DFT results

PBEsol+D3(BJ) predicts that AgCN (#183) (remark: doubtful: it relaxed to a cell whose proportions differ from the given one's by over 8%) has a volume per atom of 15 A^3/atom.
DFT-r2SCAN predicts that CuCo$_{3}$Mo$_{3}$ (#160) (remark: doubtful) has a volume per atom of 13 A^3/atom.
vdW-DF-cx predicts that NbZrC$_{2}$ (#164) has a volume per atom of 12 A^3/atom.
DFT-r2SCAN predicts that NiRu$_{2}$IrLa$_{2}$ (#12) has a volume per atom of 18 A^3/atom.
HSE12 gives Ga$_{2}$Pd$_{4}$Mg$_{3}$ (#164) (-2.4% biaxial strain in the (0001) plane) a volume per atom of 15 A^3/atom.
DFT-PBEsol predicts that InRu$_{4}$Nb$_{3}$ (#166) (+1.5% biaxial strain in the (0001) plane) has a volume per atom of 16 A^3/atom.
DFT-PBEsol gives Ga$_{3}$Al$_{2}$N$_{3}$As$_{2}$ (#5) (+1.5% biaxial strain in the (001) plane) a volume per atom of 15 A^3/atom.
DFT-PBEsol predicts that ZrBi$_{2}$SnO$_{6}$ (#146) has a volume per atom of 15 A^3/atom.
r²SCAN+D3(BJ) gives Bi2Te3-type In2Te3 (R-3m) (+1.5% uniaxial strain along [11-20]) a volume per atom of 31 A^3/atom. In the lab, unstrained In2Te3 (F-43m) shows a volume of 35.18 Å³/atom (diffraction).
DFT-r2SCAN gives ordered W$_{1.5}$Mo$_{0.5}$CuAl$_{5}$ (#123) (-0.5% biaxial strain in the (001) plane) a volume per atom of 14 A^3/atom.
DFT-r2SCAN predicts that AuCo2InSn4 (P-3m1) has a volume per atom of 20 A^3/atom.
DFT-r2SCAN predicts that IrCr$_{8}$ (#139) (+3% uniaxial strain along [001]) has a volume per atom of 12 A^3/atom.
DFT-PBEsol predicts that ZnCd$_{5}$S$_{3}$Se$_{3}$ (#156) has a volume per atom of 26 A^3/atom.
DFT (LDA) predicts that MnAu2Sn (Fm-3m) has a volume per atom of 17 A^3/atom.
AM05 gives AlNa$_{2}$H$_{5}$ (#123) (+2.4% biaxial strain in the (110) plane) a volume per atom of 13 A^3/atom.
DFT-r2SCAN gives CaRhCoP2 (I-4m2) a volume per atom of 15 A^3/atom.
DFT-PBEsol gives Hf5C4O (R-3m) a volume per atom of 12 A^3/atom.
DFT-r2SCAN gives A15 V3Ir (Pm-3n) a volume per atom of 13 A^3/atom. Experiment gives it a volume of 13.70 Å³/atom (diffraction).
DFT-PBEsol gives Ga$_{2}$Mn$_{2}$Y$_{2}$B (#12) a volume per atom of 16 A^3/atom.
DFT-PBEsol gives ordered SnSe$_{0.25}$S$_{0.75}$ (#6) (-1.2% biaxial strain in the (010) plane) a volume per atom of 23 A^3/atom.
DFT-PBEsol gives Ir3Zn4 (R-3m) a volume per atom of 15 A^3/atom.
DFT-r2SCAN gives Au$_{3}$RhKC$_{6}$N$_{6}$ (#149) a volume per atom of 18 A^3/atom.
SevenNet-0 (machine-learned potential) predicts that RhFe$_{4}$Cr (#216) (+1.5% biaxial strain in the (001) plane) has a volume per atom of 12 A^3/atom.
DFT-HSE06 gives Al$_{3}$Ga$_{4}$As$_{7}$ (#146) (at 2 GPa) a volume per atom of 22 A^3/atom.
DFT-PBEsol predicts that InPt$_{4}$Fe$_{3}$ (#47) has a volume per atom of 14 A^3/atom.
DFT (LDA) gives Cu$_{2}$Ag$_{2}$Pt$_{3}$ (#12) a volume per atom of 14 A^3/atom.
Tersoff (force field) gives Ge2Si3 (Imma) a volume per atom of 21 A^3/atom.
DFT-r2SCAN gives NbRbCsCl$_{4}$Br$_{2}$ (#119) (-1.5% uniaxial strain along [001]) a volume per atom of 31 A^3/atom.
optB88-vdW gives Hf4C2GeZn (P-6m2) a volume per atom of 16 A^3/atom.
DFT-PBEsol predicts that Ti$_{2}$Co$_{4}$GeAl (#123) has a volume per atom of 12 A^3/atom.
DFT-PBEsol predicts that Fe$_{2}$CrS$_{4}$ (#8) has a volume per atom of 13 A^3/atom.
DFT-HSE06 gives Sc$_{3}$C$_{2}$ (#164) a volume per atom of 17 A^3/atom.